DFT results

With PBE, we obtain for wurtzite GaAs in No. 186 a V/N of 24 Å^3/atom. Experimentally, GaAs (F-43m) has a volume of 22.59 Å³/atom (diffraction).
Calculations on W2ZrSi2 in No. 139 with SevenNet-l3i5 (machine-learned potential) yield a lowest q = 0 optical phonon frequency ν_opt (minus sign if imaginary) of 62.86 cm⁻¹.
With PBE, we obtain for RhCo3Si4 in R3 (+1.6% biaxial strain in the (0001) plane) a length of lattice vector a of 6.471 angstrom, a c-axis lattice parameter of 7.767 angstrom, a density ρ of 6.934 g/cm³, an average nearest-neighbor distance of 2.345 angstrom, a smallest first-neighbour distance of rhodium of 2.400 angstrom and a longest Rh–X distance (X = first-shell neighbor) of 2.817 angstrom.
Calculations on Sn2GeSe6 in P-31m (+2.4% biaxial strain in the (0001) plane, other dimensions held) with MACE-MPA-0+D3(BJ) (machine-learned potential) (remark: without LO-TO splitting) yield a highest Γ-point phonon frequency of 201 cm⁻¹.
With PBE, we obtain for MgZnO2 in No. 156 a length of lattice vector a of 3.297 angstrom, a c-axis lattice parameter of 15.66 angstrom, a density ρ of 4.112 g/cm³, an average nearest-neighbor distance of 1.996 angstrom, a smallest first-neighbour distance of magnesium of 1.982 angstrom and a longest Mg–X distance (X = first-shell neighbor) of 2.003 angstrom.
Calculations on Bi2Co2Al2O9 in No. 55 with PBE+U yield a net magnetic moment μ of 0.0 μ_B/atom.
With PBEsol, we obtain for Ga5N2As3 in No. 44 a V/N of 17 Å^3/atom.
With r²SCAN, we obtain for AgCu in No. 123 (-1.5% axial strain in the [001] direction) a density ρ of 9.877 g/cm³, an average nearest-neighbor distance of 2.705 angstrom, a smallest first-neighbour distance of silver of 2.705 angstrom, a longest Ag–X distance (X = first-shell neighbor) of 2.792 angstrom and a mean transverse strain ε_trans of 0.633 %. Experimentally, unstrained AgCu (amorphous) has a density of 9.75 g/cm³ (metallic glass).